Relaxed structures from a DFT study of Fe on Ta's site in LiTaO3 (R3c)

They can include metastable forms and reference structures, such as a clean host or a free molecule. Learned potentials proposed many of the starting structures, and made any amorphous part.

A periodic cell (FeLi38O114Ta37, charge +3), relaxed in r2SCAN:
190
Lattice="7.706 10.3812 4.6005 12.8434 -1.483 -4.6005 -5.1374 11.8642 -4.6005" pbc="T T T"
O 6.257 10.652 -7.524
O 8.661 11.595 -7.493
O 8.169 8.922 -7.115
Li 5.239 8.986 -6.962
Li 7.696 13.43 -6.918
Li 10.355 8.873 -6.794
Ta 10.281 5.948 -6.198
Ta 2.6 10.356 -6.216
Fe 7.929 10.645 -6.248
Ta 10.254 14.842 -6.194
O 7.354 8.917 -5.954
O 4.311 10.142 -5.265
O 9.368 10.399 -5.277
O 9.206 13.489 -5.271
O 12.186 3.031 -5.221
O 9.274 4.626 -5.226
O 6.8 5.741 -5.233
O 11.919 5.734 -5.225
O 4.586 7.532 -5.221
O 9.67 7.505 -5.243
O 1.592 9.064 -5.207
O 11.799 9.103 -5.234
O -0.921 10.178 -5.227
O 7.091 11.637 -5.221
O 1.95 11.892 -5.227
O 12.203 11.942 -5.228
O 4.126 13.49 -5.228
O 6.772 14.534 -5.234
O 11.89 14.611 -5.23
O 9.616 16.359 -5.213
O 11.828 17.956 -5.23
Li 12.773 -1.413 -4.611
Li 10.271 2.952 -4.587
Li 2.511 7.374 -4.587
Li 12.838 7.434 -4.556
Li 0.055 11.819 -4.609
Li 10.304 11.962 -4.553
Li 12.735 16.276 -4.583
Li 7.678 16.353 -4.594
Li 7.807 7.348 -4.522
Li 5.11 11.839 -4.542
Ta 15.298 17.614 -4.051
Ta -2.44 13.354 -3.99
Ta 10.315 -0.001 -3.857
Ta 7.727 4.455 -3.907
Ta 12.798 4.466 -3.862
Ta 0.012 8.925 -3.87
Ta 10.294 8.901 -3.868
Ta 2.552 13.304 -3.92
Ta 12.849 13.355 -3.869
Ta 10.273 17.793 -3.878
Ta 4.951 8.91 -3.797
Ta 7.753 13.425 -3.844
O 6.154 7.643 -3.009
O 8.596 8.728 -2.994
O 5.794 10.427 -2.984
O 8.713 12.012 -2.967
O 6.072 13.103 -2.981
O 1.008 16.476 -2.957
O 13.733 17.602 -2.954
O 8.649 -0.215 -2.907
O 5.78 1.542 -2.927
O 10.928 1.567 -2.933
O 3.569 3.145 -2.918
O 8.696 3.129 -2.917
O 13.828 3.145 -2.924
O 6.06 4.268 -2.925
O 11.176 4.262 -2.892
O 3.204 6.032 -2.941
O 8.344 6.003 -2.948
O 13.464 5.996 -2.916
O 0.99 7.583 -2.908
O 11.251 7.603 -2.908
O -1.646 8.704 -2.927
O 13.753 8.702 -2.915
O 3.4 8.768 -2.859
O 10.919 10.448 -2.934
O 16.051 10.436 -2.923
O 0.635 10.455 -2.921
O -1.596 12.011 -2.911
O 3.565 12.014 -2.934
O 13.844 12.035 -2.924
O 0.906 13.149 -2.939
O 16.327 13.141 -2.94
O 11.193 13.155 -2.925
O -1.959 14.871 -2.933
O 3.239 14.854 -2.937
O 8.39 14.88 -2.898
O 13.491 14.901 -2.927
O 6.156 16.473 -2.947
O 11.276 16.487 -2.91
O 16.39 16.521 -2.919
O 3.477 17.598 -2.926
O 8.621 17.597 -2.92
O 10.939 19.325 -2.926
Li 7.706 1.46 -2.311
Li -0.036 5.935 -2.277
Li 15.408 5.94 -2.27
Li 5.138 5.984 -2.291
Li 7.695 10.4 -2.305
Li 12.848 10.403 -2.268
Li 5.189 14.802 -2.297
Li 15.413 14.819 -2.262
Li 7.69 19.303 -2.273
Li 10.257 5.947 -2.243
Li 2.511 10.441 -2.179
Li 10.312 14.848 -2.219
Li -0.022 14.858 -2.249
Ta 2.601 16.209 -1.672
Ta -0.017 2.994 -1.593
Ta 5.178 3.024 -1.63
Ta 10.242 2.958 -1.586
Ta 7.696 7.446 -1.605
Ta 12.86 7.433 -1.563
Ta 17.974 7.426 -1.575
Ta -0.003 11.906 -1.578
Ta 5.134 11.864 -1.589
Ta 10.281 11.87 -1.578
Ta 15.426 11.866 -1.57
Ta 12.866 16.333 -1.588
Ta 7.687 16.363 -1.561
Ta 5.135 20.785 -1.579
Ta 2.505 7.378 -1.526
O 6.669 6.128 -0.669
O 19.524 10.569 -0.658
O 4.501 13.405 -0.656
O 1.849 17.794 -0.651
O 1.884 0.043 -0.581
O 4.174 1.622 -0.633
O 1.618 2.739 -0.588
O 6.786 2.763 -0.629
O 4.48 4.492 -0.621
O 9.628 4.491 -0.611
O 1.551 6.062 -0.594
O 11.822 6.115 -0.623
O 4.195 7.216 -0.628
O 9.331 7.216 -0.634
O 14.491 7.222 -0.61
O 1.903 8.937 -0.591
O 17.355 8.943 -0.594
O 7.058 8.962 -0.634
O 12.192 8.953 -0.602
O 4.127 10.547 -0.63
O 9.271 10.555 -0.626
O 14.405 10.55 -0.614
O 1.637 11.653 -0.627
O 6.781 11.662 -0.64
O 11.916 11.661 -0.615
O 17.057 11.673 -0.623
O 9.641 13.41 -0.625
O 14.767 13.414 -0.629
O 1.556 14.995 -0.641
O 6.69 15.007 -0.648
O 11.84 15.038 -0.616
O 4.2 16.134 -0.63
O 9.339 16.116 -0.622
O 7.05 17.87 -0.613
O 1.65 20.579 -0.574
O 4.109 19.51 -0.528
Li 7.686 4.479 -0.037
Li 5.132 8.905 0.047
Li 10.26 8.91 0.029
Li 15.433 8.92 0.019
Li 7.699 13.362 0.025
Li 12.839 13.356 -0.013
Li 2.542 4.439 0.055
Li 2.567 13.344 0.059
Li 5.146 17.825 0.053
Ta 5.122 5.94 0.709
Ta 10.271 5.937 0.714
Ta 2.564 10.384 0.734
Ta 7.7 10.402 0.713
Ta 12.852 10.383 0.723
Ta 5.125 14.844 0.703
Ta 10.273 14.853 0.722
O 3.479 5.718 1.68
O 5.776 7.464 1.679
O 10.883 7.461 1.71
O 3.573 9.07 1.694
O 8.713 9.078 1.678
O 13.866 9.066 1.696
O 6.063 10.172 1.686
O 11.201 10.185 1.705
O 8.343 11.934 1.664
O 6.144 13.534 1.658
O 8.633 14.647 1.689
O 5.761 16.386 1.66
Li 7.701 7.428 2.136
Li 10.263 11.89 2.207
Li 5.147 11.885 2.342

A periodic cell (FeLi38O114Ta37, charge -2, atomic moments summing to 4.8 μB), relaxed in r2SCAN:
190
Lattice="7.706 10.3812 4.6005 12.8434 -1.483 -4.6005 -5.1374 11.8642 -4.6005" pbc="T T T"
Li 7.702 10.383 -8.965
O 8.355 8.933 -7.526
O 6.13 10.545 -7.528
O 8.637 11.667 -7.526
Li 5.238 8.93 -6.833
Li 10.198 8.966 -6.826
Li 7.685 13.25 -6.831
Ta 10.273 5.934 -6.181
Ta 2.574 10.382 -6.18
Ta 10.276 14.826 -6.181
Fe 7.708 10.382 -6.142
O 12.205 3.012 -5.229
O 9.273 4.602 -5.228
O 6.78 5.728 -5.231
O 11.925 5.719 -5.231
O 4.473 7.448 -5.217
O 9.632 7.44 -5.201
O 6.662 9.041 -5.202
O 11.866 9.047 -5.216
O 1.561 9.061 -5.23
O 9.392 10.147 -5.202
O -0.924 10.173 -5.229
O 4.197 10.188 -5.2
O 1.92 11.918 -5.23
O 12.203 11.906 -5.231
O 7.068 11.958 -5.201
O 4.142 13.513 -5.23
O 9.295 13.52 -5.199
O 11.931 14.627 -5.23
O 6.785 14.65 -5.218
O 9.638 16.367 -5.231
O 11.844 17.962 -5.227
Li 10.279 2.957 -4.564
Li 2.573 7.428 -4.558
Li 12.832 7.41 -4.558
Li 7.699 7.451 -4.625
Li 10.25 11.839 -4.623
Li -0.007 11.866 -4.564
Li 5.174 11.854 -4.621
Li 7.718 16.304 -4.558
Li 12.852 16.319 -4.563
Ta 12.865 4.448 -3.892
Ta 7.704 4.455 -3.884
Ta -0.011 8.881 -3.892
Ta 5.211 8.904 -3.921
Ta 10.234 8.958 -3.92
Ta 2.575 13.347 -3.884
Ta 7.676 13.281 -3.92
Ta 12.84 13.342 -3.884
Ta 10.266 17.815 -3.892
Ta 10.297 -0.031 -3.849
Ta -2.607 13.344 -3.849
Ta 15.43 17.832 -3.849
O 8.615 -0.202 -2.924
O 5.791 1.533 -2.927
O 10.917 1.541 -2.924
O 3.576 3.124 -2.927
O 8.707 3.133 -2.928
O 13.848 3.12 -2.921
O 6.059 4.247 -2.932
O 11.205 4.248 -2.934
O 3.215 5.966 -2.917
O 8.356 5.978 -2.919
O 13.498 5.978 -2.928
O 0.997 7.57 -2.926
O 6.138 7.559 -2.898
O 11.296 7.586 -2.928
O -1.653 8.695 -2.922
O 3.49 8.671 -2.93
O 8.627 8.694 -2.9
O 13.778 8.7 -2.917
O 0.646 10.421 -2.934
O 5.785 10.43 -2.901
O 10.937 10.435 -2.9
O 16.058 10.435 -2.929
O -1.555 12.024 -2.922
O 3.569 12.023 -2.918
O 8.709 12.023 -2.9
O 13.844 12.022 -2.931
O 0.929 13.141 -2.929
O 11.197 13.146 -2.919
O 16.328 13.148 -2.927
O 6.047 13.153 -2.9
O -1.913 14.888 -2.925
O 3.218 14.877 -2.932
O 8.334 14.89 -2.93
O 13.485 14.873 -2.929
O 1.001 16.466 -2.926
O 6.129 16.481 -2.916
O 11.27 16.478 -2.933
O 16.419 16.459 -2.924
O 3.487 17.588 -2.929
O 8.627 17.6 -2.927
O 13.759 17.581 -2.924
O 10.927 19.332 -2.923
Li 7.713 1.487 -2.27
Li 0.006 5.928 -2.264
Li 5.138 5.926 -2.262
Li 10.285 5.948 -2.287
Li 15.413 5.938 -2.263
Li 2.579 10.364 -2.287
Li 7.707 10.38 -2.277
Li 12.849 10.383 -2.262
Li 0.001 14.821 -2.27
Li 5.133 14.833 -2.262
Li 10.257 14.829 -2.286
Li 15.405 14.833 -2.27
Li 7.701 19.276 -2.263
Ta 0.005 2.957 -1.577
Ta 5.136 2.956 -1.576
Ta 10.291 2.974 -1.588
Ta 2.592 7.442 -1.607
Ta 7.705 7.412 -1.585
Ta 12.81 7.42 -1.607
Ta 17.989 7.423 -1.576
Ta 0.001 11.846 -1.589
Ta 5.138 11.867 -1.585
Ta 10.279 11.863 -1.585
Ta 15.424 11.866 -1.576
Ta 2.563 16.321 -1.576
Ta 7.721 16.28 -1.607
Ta 12.83 16.322 -1.588
Ta 5.129 20.764 -1.576
O 1.931 0.048 -0.62
O 4.146 1.643 -0.634
O 1.659 2.764 -0.632
O 6.792 2.763 -0.628
O 4.5 4.501 -0.627
O 9.629 4.504 -0.631
O 1.572 6.1 -0.63
O 6.711 6.086 -0.613
O 11.842 6.088 -0.622
O 4.222 7.209 -0.62
O 9.356 7.211 -0.622
O 14.484 7.209 -0.631
O 1.923 8.95 -0.623
O 7.063 8.944 -0.615
O 12.2 8.951 -0.62
O 17.33 8.954 -0.632
O 4.138 10.54 -0.621
O 9.277 10.542 -0.613
O 14.406 10.544 -0.626
O 19.547 10.546 -0.619
O 1.657 11.658 -0.63
O 6.785 11.66 -0.615
O 11.927 11.667 -0.615
O 17.057 11.667 -0.635
O 4.486 13.394 -0.615
O 9.63 13.396 -0.623
O 14.764 13.399 -0.628
O 1.568 14.984 -0.627
O 6.703 14.987 -0.619
O 11.839 14.984 -0.629
O 4.219 16.101 -0.628
O 9.359 16.109 -0.623
O 1.921 17.837 -0.636
O 7.068 17.838 -0.631
O 4.135 19.429 -0.631
O 1.646 20.553 -0.619
Li 7.711 4.444 0.036
Li 2.579 4.451 0.027
Li 5.139 8.898 0.034
Li 10.277 8.897 0.034
Li 15.406 8.904 0.027
Li 2.565 13.346 0.035
Li 7.708 13.347 0.034
Li 12.847 13.352 0.035
Li 5.137 17.786 0.027
Ta 5.141 5.934 0.72
Ta 10.272 5.933 0.713
Ta 2.572 10.383 0.713
Ta 7.707 10.381 0.719
Ta 12.841 10.382 0.72
Ta 5.138 14.827 0.72
Ta 10.276 14.827 0.713
O 3.493 5.733 1.673
O 5.787 7.465 1.676
O 10.917 7.467 1.67
O 3.577 9.06 1.672
O 8.705 9.054 1.679
O 13.84 9.057 1.673
O 6.058 10.181 1.678
O 11.194 10.178 1.677
O 8.358 11.911 1.677
O 6.14 13.504 1.678
O 8.627 14.62 1.671
O 5.788 16.356 1.672
Li 7.705 7.407 2.352
Li 5.133 11.868 2.352
Li 10.282 11.866 2.352

A periodic cell (FeLi38O114Ta37, atomic moments summing to 2.9 μB), relaxed in r2SCAN:
190
Lattice="7.706 10.3812 4.6005 12.8434 -1.483 -4.6005 -5.1374 11.8642 -4.6005" pbc="T T T"
Li 7.709 10.381 -9.012
O 8.291 8.979 -7.454
O 6.196 10.578 -7.452
O 8.628 11.592 -7.454
Li 5.203 8.937 -6.855
Li 10.206 8.936 -6.855
Li 7.702 13.268 -6.852
Ta 10.274 5.926 -6.181
Ta 2.562 10.383 -6.181
Fe 7.706 10.381 -6.165
Ta 10.278 14.834 -6.18
O 6.765 9.162 -5.267
O 9.235 10.18 -5.267
O 7.117 11.812 -5.267
O 12.199 3.017 -5.223
O 9.277 4.608 -5.219
O 6.794 5.727 -5.224
O 11.925 5.727 -5.221
O 4.539 7.486 -5.231
O 9.626 7.461 -5.224
O 1.565 9.056 -5.219
O 11.798 9.088 -5.229
O -0.922 10.175 -5.222
O 4.214 10.181 -5.223
O 1.919 11.91 -5.222
O 12.193 11.922 -5.226
O 4.13 13.499 -5.223
O 9.277 13.507 -5.221
O 6.779 14.574 -5.231
O 11.921 14.631 -5.221
O 9.627 16.365 -5.222
O 11.839 17.957 -5.221
Li 10.273 2.955 -4.564
Li 2.585 7.417 -4.574
Li 7.718 7.438 -4.613
Li 12.83 7.429 -4.573
Li 5.155 11.841 -4.616
Li -0.01 11.87 -4.564
Li 10.248 11.863 -4.613
Li 7.698 16.295 -4.573
Li 12.852 16.318 -4.563
Ta 7.702 4.448 -3.877
Ta 12.837 4.442 -3.873
Ta -0.007 8.904 -3.874
Ta 5.139 8.925 -3.888
Ta 10.245 8.891 -3.889
Ta 2.567 13.349 -3.877
Ta 7.722 13.327 -3.889
Ta 12.842 13.346 -3.877
Ta 10.279 17.797 -3.874
Ta 10.307 -0.028 -3.844
Ta -2.612 13.332 -3.843
Ta 15.417 17.84 -3.844
O 6.158 7.589 -2.954
O 10.896 10.441 -2.957
O 6.056 13.119 -2.955
O 8.636 -0.214 -2.914
O 5.773 1.528 -2.919
O 10.921 1.532 -2.922
O 3.567 3.128 -2.916
O 8.707 3.122 -2.919
O 13.836 3.122 -2.913
O 6.057 4.24 -2.921
O 11.192 4.243 -2.915
O 3.213 5.988 -2.929
O 8.351 5.979 -2.92
O 13.477 5.984 -2.922
O 1.008 7.582 -2.919
O 11.255 7.592 -2.922
O -1.65 8.702 -2.915
O 3.51 8.704 -2.923
O 8.61 8.7 -2.92
O 13.756 8.691 -2.928
O 0.642 10.431 -2.916
O 5.794 10.44 -2.921
O 16.055 10.427 -2.918
O -1.569 12.022 -2.92
O 3.565 12.024 -2.916
O 8.707 12.009 -2.919
O 13.847 12.028 -2.92
O 0.914 13.143 -2.921
O 11.194 13.145 -2.919
O 16.337 13.138 -2.918
O -1.938 14.875 -2.915
O 3.208 14.88 -2.922
O 8.344 14.854 -2.924
O 13.489 14.883 -2.922
O 1.001 16.483 -2.916
O 6.141 16.47 -2.927
O 11.276 16.474 -2.914
O 16.414 16.487 -2.913
O 3.489 17.593 -2.918
O 8.626 17.582 -2.922
O 13.761 17.595 -2.922
O 10.925 19.324 -2.915
Li 7.702 1.476 -2.268
Li 0 5.932 -2.263
Li 5.14 5.937 -2.278
Li 10.27 5.931 -2.264
Li 15.407 5.934 -2.263
Li 2.565 10.383 -2.263
Li 7.703 10.381 -2.272
Li 12.833 10.383 -2.277
Li -0.006 14.835 -2.268
Li 5.137 14.822 -2.277
Li 10.273 14.829 -2.265
Li 15.416 14.831 -2.267
Li 7.702 19.276 -2.263
Ta -0.01 2.959 -1.573
Ta 5.126 2.955 -1.565
Ta 10.265 2.958 -1.584
Ta 2.566 7.41 -1.576
Ta 7.701 7.415 -1.585
Ta 12.845 7.417 -1.576
Ta 17.989 7.411 -1.573
Ta -0.004 11.874 -1.584
Ta 5.138 11.866 -1.585
Ta 10.274 11.861 -1.585
Ta 15.425 11.86 -1.565
Ta 2.563 16.328 -1.565
Ta 7.701 16.314 -1.578
Ta 12.852 16.31 -1.584
Ta 5.133 20.773 -1.572
O 1.915 0.049 -0.606
O 4.119 1.65 -0.606
O 1.625 2.749 -0.591
O 6.781 2.758 -0.62
O 4.491 4.499 -0.619
O 9.636 4.492 -0.617
O 1.571 6.093 -0.615
O 6.695 6.095 -0.628
O 11.838 6.095 -0.622
O 4.22 7.215 -0.625
O 9.35 7.206 -0.625
O 14.486 7.215 -0.617
O 1.926 8.947 -0.624
O 7.06 8.947 -0.619
O 12.191 8.949 -0.625
O 17.356 8.934 -0.591
O 4.132 10.545 -0.623
O 9.272 10.542 -0.617
O 14.408 10.54 -0.617
O 19.547 10.538 -0.608
O 17.06 11.643 -0.606
O 1.637 11.656 -0.616
O 6.783 11.659 -0.618
O 11.922 11.652 -0.629
O 4.497 13.401 -0.629
O 9.634 13.396 -0.626
O 14.77 13.395 -0.621
O 1.565 14.994 -0.619
O 6.705 14.984 -0.623
O 11.843 15.001 -0.615
O 4.218 16.108 -0.619
O 9.351 16.105 -0.624
O 7.058 17.84 -0.618
O 1.936 17.854 -0.606
O 4.135 19.464 -0.588
O 1.65 20.56 -0.609
Li 2.567 4.438 0.04
Li 7.704 4.449 0.037
Li 5.137 8.902 0.039
Li 10.269 8.896 0.039
Li 15.421 8.903 0.04
Li 2.568 13.348 0.037
Li 7.709 13.344 0.039
Li 12.843 13.346 0.037
Li 5.127 17.802 0.039
Ta 5.135 5.934 0.721
Ta 10.271 5.934 0.723
Ta 2.568 10.381 0.723
Ta 7.703 10.381 0.724
Ta 12.839 10.381 0.721
Ta 5.136 14.829 0.721
Ta 10.271 14.829 0.722
O 3.485 5.728 1.676
O 5.783 7.465 1.682
O 10.912 7.463 1.687
O 3.57 9.065 1.689
O 8.707 9.059 1.685
O 13.844 9.057 1.679
O 6.055 10.176 1.684
O 11.191 10.179 1.684
O 8.349 11.914 1.682
O 6.137 13.506 1.684
O 8.629 14.622 1.687
O 5.782 16.364 1.675
Li 7.706 7.416 2.354
Li 5.134 11.861 2.354
Li 10.271 11.868 2.353

A periodic cell (FeLi38O114Ta37, charge +2, atomic moments summing to 4.5 μB), relaxed in r2SCAN with forces of up to 0.10 eV/Å left:
190
Lattice="7.706 10.3812 4.6005 12.8434 -1.483 -4.6005 -5.1374 11.8642 -4.6005" pbc="T T T"
Li 7.7 10.377 -9.193
O 8.33 9.007 -7.514
O 6.205 10.523 -7.513
O 8.581 11.606 -7.492
Li 5.108 8.902 -6.918
Li 10.273 8.859 -6.913
Li 7.734 13.379 -6.927
Fe 7.695 10.363 -6.427
Ta 10.278 5.923 -6.189
Ta 2.562 10.379 -6.188
Ta 10.276 14.834 -6.187
O 4.589 7.519 -5.252
O 6.87 9.214 -5.304
O 9.143 10.232 -5.303
O 7.058 11.717 -5.306
O 6.786 14.517 -5.252
O 12.194 3.019 -5.224
O 9.277 4.611 -5.22
O 6.807 5.723 -5.223
O 11.921 5.735 -5.219
O 9.627 7.483 -5.245
O 1.576 9.055 -5.216
O 11.752 9.106 -5.248
O -0.915 10.178 -5.223
O 4.24 10.167 -5.246
O 1.925 11.906 -5.222
O 12.187 11.929 -5.222
O 4.119 13.492 -5.222
O 9.25 13.489 -5.247
O 11.916 14.625 -5.221
O 9.623 16.354 -5.217
O 11.839 17.948 -5.222
Li 10.275 2.965 -4.576
Li 2.587 7.408 -4.586
Li 7.743 7.397 -4.567
Li 12.845 7.429 -4.586
Li 5.095 11.844 -4.56
Li -0.001 11.863 -4.575
Li 7.691 16.302 -4.586
Li 12.842 16.31 -4.577
Li 10.264 11.901 -4.549
Ta 10.276 0.008 -3.899
Ta 7.707 4.445 -3.882
Ta 12.826 4.45 -3.875
Ta 10.292 8.831 -3.859
Ta 0.007 8.912 -3.873
Ta 5.081 8.921 -3.86
Ta -2.568 13.336 -3.894
Ta 2.561 13.345 -3.882
Ta 12.842 13.35 -3.882
Ta 7.75 13.391 -3.858
Ta 10.281 17.781 -3.873
Ta 15.4 17.791 -3.901
O 6.162 7.607 -2.976
O 8.614 8.705 -2.953
O 5.801 10.442 -2.951
O 10.883 10.43 -2.977
O 8.703 12.002 -2.954
O 6.073 13.113 -2.972
O 8.647 -0.22 -2.919
O 5.767 1.528 -2.924
O 10.94 1.506 -2.916
O 3.565 3.129 -2.92
O 8.715 3.108 -2.926
O 13.846 3.136 -2.926
O 6.061 4.237 -2.92
O 11.193 4.226 -2.911
O 3.214 5.999 -2.94
O 8.355 5.977 -2.928
O 13.48 5.98 -2.919
O 1.007 7.583 -2.918
O 11.259 7.553 -2.916
O -1.642 8.689 -2.925
O 3.488 8.718 -2.92
O 13.747 8.682 -2.938
O 0.632 10.44 -2.911
O 16.054 10.424 -2.922
O -1.6 12.016 -2.911
O 3.565 12.023 -2.926
O 13.846 12.029 -2.919
O 0.9 13.143 -2.925
O 11.193 13.145 -2.928
O 16.34 13.131 -2.923
O -1.95 14.865 -2.918
O 3.206 14.877 -2.922
O 8.375 14.872 -2.919
O 13.497 14.892 -2.927
O 1.006 16.485 -2.924
O 6.156 16.464 -2.937
O 11.291 16.478 -2.908
O 16.416 16.497 -2.919
O 3.494 17.591 -2.922
O 8.63 17.584 -2.918
O 13.774 17.616 -2.918
O 10.913 19.322 -2.925
Li 7.693 1.468 -2.272
Li -0.005 5.933 -2.27
Li 5.141 5.944 -2.288
Li 15.412 5.925 -2.269
Li 7.706 10.379 -2.271
Li 12.829 10.376 -2.287
Li -0.009 14.844 -2.272
Li 5.144 14.821 -2.286
Li 15.427 14.826 -2.272
Li 7.708 19.282 -2.268
Li 10.268 5.905 -2.247
Li 2.551 10.397 -2.248
Li 10.297 14.836 -2.247
Ta 10.25 2.946 -1.589
Ta -0.013 2.968 -1.588
Ta 5.134 2.97 -1.584
Ta 2.549 7.391 -1.565
Ta 7.701 7.418 -1.588
Ta 12.875 7.407 -1.562
Ta 17.982 7.401 -1.589
Ta -0.006 11.891 -1.587
Ta 5.144 11.867 -1.586
Ta 10.273 11.855 -1.587
Ta 15.406 11.859 -1.585
Ta 2.574 16.308 -1.586
Ta 7.696 16.342 -1.562
Ta 12.871 16.302 -1.588
Ta 5.146 20.77 -1.587
O 1.92 0.053 -0.629
O 4.115 1.647 -0.603
O 1.617 2.748 -0.591
O 6.776 2.754 -0.623
O 4.486 4.495 -0.624
O 9.649 4.475 -0.615
O 1.564 6.082 -0.616
O 6.692 6.099 -0.644
O 11.843 6.094 -0.624
O 4.214 7.212 -0.632
O 9.349 7.199 -0.633
O 14.503 7.211 -0.616
O 1.928 8.944 -0.628
O 7.063 8.948 -0.634
O 12.198 8.941 -0.632
O 17.358 8.927 -0.597
O 9.271 10.54 -0.631
O 14.414 10.537 -0.621
O 19.542 10.535 -0.631
O 4.129 10.551 -0.63
O 11.922 11.643 -0.645
O 17.065 11.641 -0.607
O 1.619 11.654 -0.614
O 6.786 11.658 -0.631
O 4.503 13.404 -0.644
O 9.642 13.395 -0.633
O 14.775 13.392 -0.624
O 1.564 14.998 -0.622
O 6.708 14.991 -0.63
O 11.851 15.017 -0.612
O 4.216 16.113 -0.623
O 9.351 16.108 -0.625
O 1.934 17.856 -0.61
O 7.054 17.853 -0.618
O 4.14 19.466 -0.596
O 1.653 20.555 -0.632
Li 2.56 4.438 0.039
Li 7.704 4.451 0.027
Li 5.137 8.902 0.027
Li 10.271 8.893 0.028
Li 15.424 8.895 0.039
Li 2.571 13.346 0.028
Li 7.711 13.345 0.028
Li 12.841 13.342 0.028
Li 5.133 17.806 0.038
Ta 5.133 5.931 0.711
Ta 10.278 5.933 0.721
Ta 2.566 10.376 0.721
Ta 7.704 10.38 0.72
Ta 12.842 10.377 0.712
Ta 5.137 14.831 0.711
Ta 10.27 14.833 0.721
O 3.488 5.717 1.678
O 5.779 7.462 1.671
O 10.919 7.459 1.682
O 3.566 9.059 1.683
O 8.714 9.059 1.674
O 13.852 9.06 1.679
O 6.055 10.169 1.672
O 11.196 10.174 1.673
O 8.346 11.917 1.672
O 6.138 13.509 1.673
O 8.63 14.627 1.683
O 5.777 16.366 1.676
Li 7.708 7.42 2.32
Li 5.139 11.856 2.322
Li 10.265 11.862 2.324

A periodic cell (FeLi16O48Ta15, charge +5, net moment 2 μB), relaxed in HSE06 with forces of up to 0.21 eV/Å left:
80
Lattice="5.1374 -8.8982 0 -5.1374 -8.8982 0 -5.1374 -2.9661 -9.201" pbc="T T T"
Li -2.742 -16.418 -9.136
Li -7.659 -16.157 -9.115
Li -5.069 -11.95 -9.113
Ta -2.683 -10.185 -8.656
Ta -5.267 -6.195 -8.678
Ta -5.107 -14.848 -8.512
Ta -7.595 -10.428 -8.539
O -0.453 -12.204 -7.702
O -1.701 -11.968 -7.593
O -6.7 -15.123 -7.457
O -4.562 -13.338 -7.451
O -6.706 -11.7 -7.458
O -4.159 -10.646 -7.519
O -7.115 -8.876 -7.498
O -1.919 -8.929 -7.475
O -4.109 -7.205 -7.512
O -4.081 -16.086 -7.448
O -1.533 -14.984 -7.418
O -4.21 -19.483 -7.257
Li -5.156 -17.677 -6.904
Li -2.742 -13.539 -6.82
Li -7.378 -13.444 -6.784
Li -5.126 -8.926 -6.824
Ta -2.506 -16.348 -6.157
Ta -5.091 -11.831 -6.169
Ta -2.591 -7.442 -6.177
Fe 0.262 -11.626 -5.894
Li -5.113 -14.861 -5.51
O -3.153 -5.848 -5.25
O -3.554 -17.592 -5.153
O -3.106 -14.738 -5.209
O -6.155 -13.158 -5.194
O -3.437 -12.121 -5.205
O -0.584 -10.43 -5.157
O -5.733 -10.338 -5.194
O -3.553 -8.747 -5.191
O -0.915 -7.72 -5.204
O -6.028 -7.648 -5.182
O -3.42 -3.049 -5.239
O -0.62 -13.028 -5.147
Li -2.465 -19.177 -4.478
Li -2.619 -10.424 -4.488
Li -5.055 -6.021 -4.532
Ta -5.095 -8.909 -3.885
Ta -2.718 -13.37 -3.78
Ta 0.049 -8.815 -3.814
Ta -2.491 -4.551 -3.82
O 0.924 -13.577 -2.968
O -1.571 -18.083 -2.866
O -1.566 -14.62 -2.933
O -1.967 -11.837 -2.883
O -4.091 -10.183 -2.857
O 1.032 -10.202 -2.908
O -1.579 -9.131 -2.881
O -4.53 -7.385 -2.87
O -1.953 -2.979 -2.912
O -4.287 -13.494 -2.795
O 0.756 -7.376 -2.808
O -1.616 -5.882 -2.832
Li -2.395 -16.374 -2.451
Li -5.194 -11.735 -2.468
Li -0.003 -11.872 -2.34
Li -2.667 -7.534 -2.318
Ta -0.04 -6.026 -1.671
Ta -0.003 -14.802 -1.581
Ta 2.532 -10.414 -1.575
Ta -2.526 -10.413 -1.546
Li -5.146 -8.916 -0.846
O -1.068 -16.136 -0.65
O -0.639 -13.304 -0.6
O 1.58 -11.74 -0.595
O -0.906 -10.598 -0.576
O 1.979 -8.876 -0.569
O -3.195 -8.85 -0.582
O 1.581 -5.99 -0.559
O -0.797 -4.551 -0.556
O -0.915 -1.787 -0.633
O -3.593 -11.613 -0.466
O -0.948 -7.294 -0.544
O -3.56 -6.21 -0.545
